Calculated properties

When NbV5Si2 (space group P-4m2) is calculated with r2SCAN, the ΔEf is -0.46 eV atom⁻¹.
We ran r2SCAN on Ba2Mn3GaGeAs3 (space group P1) and found that its ΔEf is -0.78 eV atom⁻¹.
We ran r2SCAN+rVV10 on OsAlP (space group Aea2) and found that its ΔEf is -0.45 eV atom⁻¹.
We ran r2SCAN+U on VO2F (space group Pmm2) and found that its ΔEf is -2.41 eV atom⁻¹.
When LuTe3 (space group Cmcm) is calculated with r2SCAN+rVV10, the ΔEf is -0.94 eV atom⁻¹.
When Li7CN2 (space group P4/mmm) is calculated with r2SCAN, the ΔEf is -0.23 eV atom⁻¹.
In experiments on CaO2 (I4/mmm), the formation enthalpy is -652.7 kJ/mol, or -2.255 eV/atom (C11, 298.15 K). When CaO2 (space group I4/mmm) is calculated with r2SCANh, the ΔEf is -2.07 eV atom⁻¹.
Experiment gives AlSb (F-43m) a formation enthalpy of -50.4 kJ/mol (298 K, tabulated standard enthalpy). We ran r2SCAN+rVV10 on AlSb (space group Pa-3) and found that its ΔEf is -0.12 eV atom⁻¹.
We ran HSEsol on MgCd3Si4As8 (space group P1) and found that its ΔEf is -0.24 eV atom⁻¹.
When NiPtO3 (space group R3c) is calculated with HSE06, the ΔEf is -0.85 eV atom⁻¹.
We ran r2SCAN+rVV10 on LiW2O4Br5 (space group Cc) (ISPIN = 1) and found that its ΔEf is -1.56 eV atom⁻¹.
When MoZn3Ga3 (space group R3) is calculated with r2SCAN, the ΔEf is 0.11 eV atom⁻¹.